First-principles data

| compound | space group | system | functional | remark | result | experimental value |
|---|---|---|---|---|---|---|
| AlGeP | Cm | - | GGA-PBEsol | - | highest Γ-point phonon frequency of the simulation cell 429.7 cm-1 | - |
| Mg2YAs2 | P-3m1 | - | AM05 | without LO-TO splitting | top zone-centre optical mode 285 cm-1 | - |
| ordered Cs0.5Rb0.5AsF4 | C2 | - | PBE0 | - | theoretical Eg 6.95 eV | - |
| La2PtAg | P4/mmm | - | r2SCAN meta-GGA | - | enthalpy of formation -0.72 eV per atom | - |
| PdMn7 | Fm-3m | - | r2SCAN meta-GGA | doubtful | enthalpy of formation -0.02 eV per atom | - |
| ordered Hf0.5Zr0.5BiS | Imm2 | - | v2-sregTM | - | near-Fermi-level density of states (DOS, window half-width ≈ 0.2 eV) 0.259 states/eV per atom | - |
| rock-salt ZnO | - | -1.5% [111] uniaxial strain | r2SCAN+D4 | - | static dielectric constant κ 22.6 | unstrained ZnO (wurtzite, P63mc): static permittivity = 8.5 (298 K) |
| Ba2SiO4 | P2_1/m | - | WC | doubtful: it includes the strain energy of another functional's geometry | enthalpy of formation -2.99 eV per atom | Ba2SiO4 (Pnma): formation enthalpy = -549.03 kcal/mol (298 K) |
| α-Ta2C | P-3m1 | (11-20) plane strained biaxially by +0.8% | MACE-MPA-0 (machine-learned potential) | - | atomic volume 14.0 Å3/atom | unstrained Ta2C (P-3m1): volume = 13.77 Å³/atom (293 K, diffraction) |
| RhAl | P4/mmm | - | DFT-LDA | - | atomic volume 12.9 Å3/atom | - |
| ScCdPd4 | F-43m | - | optB88-vdW | - | theoretical Eg 0.00 eV | - |
| InGaAsSb | Pmm2 | -3% uniaxial strain along [100] | r2SCAN meta-GGA | without LO-TO splitting | top zone-centre optical mode 243 cm-1 | - |
| Sr2Au2PSb | Amm2 | - | r2SCAN+D4 | - | near-Fermi-level density of states (DOS, window half-width ≈ 0.4 eV) 0.179 states/eV per atom | - |
| scheelite-type CaWO4 | - | - | r2SCAN meta-GGA | - | theoretical minimum direct energy gap 4.489 eV | - |
| Pb5SSe4 | C2/m | - | HSE12s | - | atomic volume 28.7 Å3/atom | - |
| Mg4SnTe5 | Immm | - | HSE06 hybrid DFT | - | enthalpy of formation -0.81 eV per atom | - |